compound & space group & case & theory & remark & result & expt. \\
\hline
Co2NiCu & R3m & - & PBEsol & - & density of states within about 0.2 eV of the Fermi level 0.874 states/eV per atom; mean Fermi velocity 3.256 10⁵ m/s; spin polarisation near the Fermi level -60.07 %; largest spin moment on one atom 1.600 μB & - \\
wurtzite indium arsenide & - & -3% biaxial strain in the (0001) plane & PET-OMAD-S (machine-learned potential) & - & volume 27.1 Å³/atom & unstrained InAs (F-43m): volume 27.79 Å³/atom (diffraction) \\
TiNbCu4 & F-43m, cubic & +1% biaxial strain in the (001) plane & PBE & - & density of states within about 0.2 eV of the Fermi level 1.674 states/eV per atom & - \\
CaNi2As2 & I4/mmm, tetragonal & - & PBEsol & - & density 6.362 g/cm³; mean distance to the nearest neighbour 2.493 Å; lattice constant a 4.036 Å; lattice constant c 9.847 Å; mean distance from the Ni site to its 4 nearest neighbours 2.332 Å & a = 4.053, c = 9.9 Å \\
germanium nitride & P31c, trigonal & at 4 GPa & PBEsol & - & change in volume -2.194 % & - \\
NbWRu2O8 & P2/m, monoclinic & +1.6% biaxial strain in the (100) plane & PET-OMat-S (machine-learned potential) & doubtful: it relaxed to a cell whose proportions differ from the given one's by over 8% & energy relative to the unstrained cell 4.621 meV/atom; mean in-plane stress, positive in tension 3.969 GPa & - \\
Zn2HfSnO6 & R3, rhombohedral & +1.6% biaxial strain in the (10-10) plane & r²SCAN & doubtful & hole mass (harmonic mean over directions) 1.899 m_e & - \\
Y2O3 & P6/mmm & - & PBE & - & lowest optical phonon at the zone centre (negative if imaginary) 122.2 cm⁻¹; mean electronic relative permittivity 3.482 & Y2O3 (Ia-3): electronic permittivity 3.64 \\
ZrSi3C2Ge2 & R3m, rhombohedral & - & PET-OMat-S (machine-learned potential) & - & volume 15.2 Å³/atom & - \\
AuIn & R-3m, rhombohedral & - & PBE & - & density of states within about 0.2 eV of the Fermi level 0.348 states/eV per atom; mean Fermi velocity 12.97 10⁵ m/s & - \\
MnFe2 & Cmmm, orthorhombic & +1% biaxial strain in the (001) plane & revPBE & - & magnetic moment 1.79 μB/atom & - \\
HgZn5Te6 & Pm, monoclinic & - & PBEsol & - & hole mass (harmonic mean over directions) 0.150 m_e & - \\
SnSi2C3 & I-4m2, tetragonal & +2.4% biaxial strain in the (001) plane, other dimensions held & HSE06@PBE & - & calculated band gap 2.06 eV & - \\
Zn3O2S & Imm2, orthorhombic & - & GW (G0W0 from PBE) & - & calculated band gap 1.48 eV & - \\
GaAl2B3N6 & Cm & - & PBEsol & - & shortest distance from Ga to its first shell of neighbours 1.841 Å; longest distance from Ga to its first shell of neighbours 1.891 Å & - \\
InVO3 & R3c, rhombohedral & -3.6% uniaxial strain along [0001] & LAK & - & density of states within about 0.2 eV of the Fermi level 0.129 states/eV per atom; spin polarisation near the Fermi level 98.85 %; largest spin moment on one atom 1.826 μB & - \\
ZrNBr & Pmmn & on the lattice of ZrNI & PBE+D3(BJ) & - & calculated band gap 1.77 eV & - \\
FeNiAgPb & P4mm, tetragonal & - & PBEsol & - & density of states within about 0.2 eV of the Fermi level 1.033 states/eV per atom; mean Fermi velocity 2.735 10⁵ m/s; spin polarisation near the Fermi level -62.27 %; largest spin moment on one atom 2.772 μB & - \\
BiSbSe3 & - & 2D slab & PBEsol & - & ionization potential 5.62 eV & - \\
BaSrHf2O6 & P4/mmm & - & PET-OMat-S (machine-learned potential) & - & volume 14.5 Å³/atom & - \\
Mg3Al2N4 & C2/c, monoclinic & -1.5% biaxial strain in the (010) plane & HSE06@PBE & - & calculated smallest direct gap 4.151 eV & - \\
SnGe & Pmma, orthorhombic & - & PBE & - & volume 30.0 Å³/atom & - \\
Ga2PAs & Ima2, orthorhombic & - & LDA & - & formation energy -0.36 eV/atom & - \\
SnGeO4 & Cmmm, orthorhombic & -3% uniaxial strain along [001] & mBJ & - & calculated smallest direct gap 3.143 eV & - \\